Simulation summary

skutterudite CoAs3 (#204) | SevenNet-0 (machine-learned potential) | atomic volume: 17.7 Å³/atom; vs expt.: volume 17.20 Å³/atom (diffraction)